Calculated properties

PBEsol run on Na3TaNb2O9 in Cm finished: mean distance from the Na site to its 12 nearest neighbours = 2.802 Å
LDA+U run on Sr₃SnTi₂O₉ in Cmmm finished: volume = 12 Å³ per atom
SevenNet-0+D3(BJ) (machine-learned potential) run on InGa₃Te₂Se₂ in P3m1, -2.4% biaxial strain in the (0001) plane finished: energy relative to the unstrained cell = 7.719 meV/atom, mean in-plane stress, positive in tension = -1.891 GPa
PBEsol run on HfZrGe₂O₈ in C2/m, on the lattice of HfZrTi2O8 finished: computed band gap = 1.4 eV
PBE run on TiPt₂NiSi₄ in Pm finished: formation energy = -0.5 eV per atom
PBEsol run on PbSiF₆ in R3̄, +1% biaxial strain in the (10-10) plane finished: mean electron effective mass = 0.84 electron masses
PBE run on CdZnSeTe in P3m1, +0.5% biaxial strain in the (0001) plane finished: energy relative to the unstrained cell = 0.345 meV/atom, mean in-plane stress, positive in tension = 0.365 GPa
MACE-MPA-0 (machine-learned potential) run on ordered Zr₀.₂₅Ti₀.₇₅N in Pm3̄m, -2% uniaxial strain along [001] finished: volume = 10 Å³ per atom
PET-MAD-S 1.6+D3(BJ) (machine-learned potential) run on WSSe in P6̄m2, -2.4% biaxial strain in the (0001) plane, other dimensions held finished: lowest optical phonon at the zone centre (negative if imaginary) = 13.27 cm⁻¹
r2SCAN run on V10Ge3Si3 in P-62m finished: lattice constant a = 7.165 Å, lattice constant c = 4.849 Å, density = 6.252 g/cm³, mean distance to the nearest neighbour = 2.440 Å
PBEsol run on Li3PO4 in Pnma, -3% biaxial strain in the (001) plane finished: lattice constant a = 10.16 Å, lattice constant b = 5.921 Å, lattice constant c = 5.030 Å, density = 2.541 g/cm³, mean distance to the nearest neighbour = 1.675 Å, shortest distance from O to its first shell of neighbours = 1.542 Å [observed: Li3PO4 (Pnma): a = 10.461, b = 6.111, c = 4.921 Å (diffraction, on the paper's own axes); unstrained Li3PO4 (orthorhombic (S1_2), Pnma): density = 2.45 g/cm³]
LDA run on CsAgF2 in P4/mmm finished: volume = 19 Å³ per atom
revPBE run on GaBiO₃ in R3̄c (remark: doubtful: it includes the strain energy of another functional's geometry) finished: formation energy = -1.3 eV per atom
PBE run on HfSnO₄ in Cmmm finished: density = 7.882 g/cm³, mean distance to the nearest neighbour = 2.093 Å, lattice constant a = 6.847 Å, lattice constant b = 6.897 Å, lattice constant c = 3.223 Å, mean distance from the Sn site to its 6 nearest neighbours = 2.100 Å
PBE+D3(BJ) run on BPS₄ in I222 finished: lattice constant a = 5.233 Å, lattice constant b = 5.484 Å, lattice constant c = 8.842 Å, density = 2.225 g/cm³, mean distance to the nearest neighbour = 1.954 Å [observed: a = 5.25, b = 5.6, c = 9.04 Å (diffraction, on the paper's own axes), density = 2.12 g/cm³ (α, orthorhombic, calculated from measured lattice parameters, X-ray)]
LDA run on BaSrHf₂O₆ in P4/mmm finished: computed band gap = 3.6 eV